Mn₃Se₂S₄ in P2₁/c by r2SCAN => max. atomic moment 4.32 μB, magnetic polarization J 0.00 T, energy advantage of parallel spin alignment over the best alternative arrangement -108 meV per magnetic atom
Co₂AlGe in Fm-3m by r2SCAN => max. atomic moment 0.80 μB, magnetic polarization J 0.34 T, unsigned degree of spin polarisation at EF 43 %, energy advantage of parallel spin alignment over the best alternative arrangement 54 meV per magnetic atom
juangodoyite Na₂Cu(CO₃)₂ by r2SCAN+U (remark: the magnetic order is undecided) => max. atomic moment 0.69 μB, magnetic polarization J 0.09 T, energy advantage of parallel spin alignment over the best alternative arrangement 0.0 meV per magnetic atom
GdCo₂Ni₂B in Cmm2 by r2SCAN (remark: the magnetic order is undecided) => max. atomic moment 7.16 μB, magnetic polarization J 0.79 T, unsigned degree of spin polarisation at EF 63 %, energy advantage of parallel spin alignment over the best alternative arrangement -35 meV per magnetic atom
OsBr₂F₂ in Cmmm by r2SCAN+rVV10 => max. atomic moment 0.91 μB, magnetic polarization J 0.00 T, energy advantage of parallel spin alignment over the best alternative arrangement -44 meV per magnetic atom
Mn₂FeSi in F-43m by r2SCAN => max. atomic moment 2.96 μB, magnetic polarization J 0.52 T, unsigned degree of spin polarisation at EF 100 %
MnSiO₃ in C2/c by HSE06 => max. atomic moment 4.24 μB, magnetic polarization J 0.00 T, energy advantage of parallel spin alignment over the best alternative arrangement -23 meV per magnetic atom
CuV₃O₈ in P-1 by r2SCAN+U => max. atomic moment 0.76 μB, magnetic polarization J 0.00 T, energy advantage of parallel spin alignment over the best alternative arrangement -16 meV per magnetic atom
Fe₂Co₃Si in P-3m1 by r2SCAN => max. atomic moment 3.11 μB, magnetic polarization J 1.89 T, unsigned degree of spin polarisation at EF 34 %, energy advantage of parallel spin alignment over the best alternative arrangement 108 meV per magnetic atom
Mg11Mn2O13 in Immm by r2SCAN+U => max. atomic moment 4.15 μB, magnetic polarization J 0.00 T, energy advantage of parallel spin alignment over the best alternative arrangement -51 meV per magnetic atom
Fe₃CoAl₄ in P4/mmm by r2SCAN => max. atomic moment 2.19 μB, magnetic polarization J 0.00 T, unsigned degree of spin polarisation at EF 0.00 %, energy advantage of parallel spin alignment over the best alternative arrangement -47 meV per magnetic atom
ZrCoGe in Pnma by r2SCAN+rVV10 => max. atomic moment 1.17 μB, magnetic polarization J 0.00 T, unsigned degree of spin polarisation at EF 0.00 %, energy advantage of parallel spin alignment over the best alternative arrangement -10 meV per magnetic atom
SrAgF4 in I4/mcm by r2SCAN (remark: the magnetic order is undecided) => max. atomic moment 0.58 μB, magnetic polarization J 0.13 T, energy advantage of parallel spin alignment over the best alternative arrangement -3 meV per magnetic atom
Sm₄HgS₂ in Cmcm by r2SCAN+rVV10 (remark: 4f moments left out; the magnetic order is undecided) => max. atomic moment 0.08 μB, magnetic polarization J 0.05 T, unsigned degree of spin polarisation at EF 5 %
Lu₂Co₃Ru in R-3m by r2SCAN => max. atomic moment 1.68 μB, magnetic polarization J 0.58 T, unsigned degree of spin polarisation at EF 44 %
V₂Si₄O₁₁ in P-1 by r2SCAN+U (remark: the magnetic order is undecided) => max. atomic moment 1.46 μB, magnetic polarization J 0.00 T, energy advantage of parallel spin alignment over the best alternative arrangement 0.0 meV per magnetic atom
MnBe₃ in P4/mmm by r2SCAN => max. atomic moment 1.70 μB, magnetic polarization J 0.00 T, unsigned degree of spin polarisation at EF 0.00 %, energy advantage of parallel spin alignment over the best alternative arrangement -15 meV per magnetic atom
Fe₉ZnGe₂ in P-3m1 by r2SCAN => max. atomic moment 2.81 μB, magnetic polarization J 1.82 T, unsigned degree of spin polarisation at EF 58 %, energy advantage of parallel spin alignment over the best alternative arrangement 49 meV per magnetic atom
SrPbMnS₄ in Fdd2 by r2SCAN+rVV10 => max. atomic moment 4.12 μB, magnetic polarization J 0.00 T, energy advantage of parallel spin alignment over the best alternative arrangement -21 meV per magnetic atom
Fe₁₀AlB₃ in Fm-3m by r2SCAN => max. atomic moment 2.58 μB, magnetic polarization J 1.81 T, unsigned degree of spin polarisation at EF 30 %, energy advantage of parallel spin alignment over the best alternative arrangement 181 meV per magnetic atom
L12 CoPt₃ by r2SCAN => max. atomic moment 2.30 μB, magnetic polarization J 0.62 T, unsigned degree of spin polarisation at EF 8 %, energy advantage of parallel spin alignment over the best alternative arrangement 50 meV per magnetic atom; vs experimental value: ordered moment = 1.64 μB (for Co, polarized neutron diffraction), saturation magnetisation = 0.377 T
D019 Co₃Pt in P6₃/mmc by r2SCAN => max. atomic moment 2.05 μB, magnetic polarization J 1.47 T, unsigned degree of spin polarisation at EF 43 %, energy advantage of parallel spin alignment over the best alternative arrangement 98 meV per magnetic atom; vs experimental value: saturation magnetisation = 1.382 T (hexagonal)
ZrTiCo₂ in Fm-3m by r2SCAN => max. atomic moment 1.47 μB, magnetic polarization J 0.36 T, unsigned degree of spin polarisation at EF 54 %, energy advantage of parallel spin alignment over the best alternative arrangement 22 meV per magnetic atom
CrNiP in Pnma by r2SCAN => max. atomic moment 2.83 μB, magnetic polarization J 0.99 T, unsigned degree of spin polarisation at EF 75 %, energy advantage of parallel spin alignment over the best alternative arrangement 69 meV per magnetic atom; vs experimental value: saturation moment per atom = 0.272 μB (polycrystal, 4.2 K, SQUID magnetometry)